Computed values

SrIn₂ (P6₃/mmc, No. 194) was studied in r2SCAN+rVV10, where its K0 equals 42 GPa.

Y₂FeAl₃ (R3̄m, No. 166) was studied in r2SCAN, where its magnetic moment per atom equals 0.43 Bohr magnetons per atom.

Within r2SCAN, Cs6Cr2O7 (P21/c) is found to have a calculated dE_g/d ln V of 0.07 eV, a pressure derivative of the band gap of -2.1 meV per GPa, a calculated direct-gap volume deformation potential aV of 0.07 eV and a magnetic moment increase Δμ/μ under 1% tensile volumetric strain of 0.10 %.

A S interstitial defect in Zr₄SiC₃ (P6₃/mmc, No. 194) was studied in r2SCAN, where its Δμ_tot of the cell upon incorporation of a single S atom equals 0.00 μB.

Within evGW0 from r2SCAN, AuPO4 (C2/c) is found to have a smallest direct gap from eigenvalue self-consistent GW0 of 4.65 eV.

Within r2SCAN, the (111) surface of Nb3Sb2Te5 (Pm-3m) is found to have a specific surface energy of 0.78 J/m².

Within r2SCAN, Ti2V2C3 (R-3m) is found to have a K0 of 241 GPa.

Zr₇TaC₈ (Fm3̄m, No. 225) was studied in r2SCAN, where its average volume per atom equals 12.8 Å3/atom.

A neutral vacant O site in La₅Mo₂O₁₂ (C2/m, No. 12) was studied in r2SCAN, where its ΔM_tot per vacancy equals 0.00 μB.

As measured, Ba5Ta4O15 (P-3m1) has a volume of 14.29 Å³/atom (298 K, diffraction). Within LDA, Ba₅Ta₄O₁₅ (P3̄m1, No. 164) is found to have an average volume per atom of 13.7 Å3/atom.

Ba8ScCr7F40 (P1) was studied in r2SCAN+U, where its formation energy equals -3.69 eV/atom.

Measurements on NaAlSiO4 (nephelite, P63) find a density of 2.619 g/cm³ (294 K). Within r2SCAN, high carnegieite (NaAlSiO₄) is found to have a crystallographic density Dx of 2.39 g/cm³, an E_hull (compound itself excluded from the hull) of 18 meV atom⁻¹ and an E_coh per atom of 5.92 eV/atom.

Within r2SCAN+U, CaScTi(PO4)3 (R3c) is found to have a crystallographic density Dx of 2.91 g/cm³ and an E_hull (compound itself excluded from the hull) of 17 meV atom⁻¹.

zinc cyanamide (I4̄2d, No. 122) was studied in a fit to the RPA's screening (on r2SCAN's bands), where its screening parameter equals 1.33 Å⁻¹.

Pr2ZnAl (P4/mmm) was studied in r2SCAN, where its crystallographic density Dx equals 5.96 g/cm³, its E_hull (compound itself excluded from the hull) equals 36 meV atom⁻¹ and its DOS(EF) equals 0.93 per eV per atom.

The (110) face of CaGaN (P4/nmm, No. 129) was studied in r2SCAN+rVV10, where its specific surface energy equals 0.79 J/m².

Within r2SCAN, Dy₅Zn₃ (P4/mmm, No. 123) is found to have a shear modulus μ of 31 GPa and a Young's modulus of 79 GPa.

NiPd₂ (I4/mmm, No. 139) was studied in r2SCAN, where its formation energy equals -0.02 eV/atom.

When Sc2O2S (P63/mmc) is measured, the formation enthalpy is -1828 kJ/mol (hexagonal, 298 K). Within r2SCAN, scandium oxysulfide (P6₃/mmc, No. 194) is found to have a formation energy of -3.34 eV/atom.

Within optB88-vdW, MnSn₂I₆ (P3̄1m, No. 162) is found to have a calculated band-gap energy of 1.68 eV.

Within PBEsol, diniobium carbide (P3̄m1, No. 164) is found to have a shear modulus μ of 66 GPa and a Young's modulus of 182 GPa.

wurtsalt ZnZrN₂ was studied in HSE06+D3, where its average volume per atom equals 11.9 Å3/atom.

Within r2SCAN, at 300 K, BiCu16In8Al7Se16S16 (P1) is found to have an electron effective mass for density of states calculations of 0.20 mₑ and a hole density-of-states effective mass of 3.85 mₑ.

Within r2SCAN, a neutral C vacancy in Lu3CoC4 (Immm) is found to have a ΔM_tot per vacancy of 0.58 μB.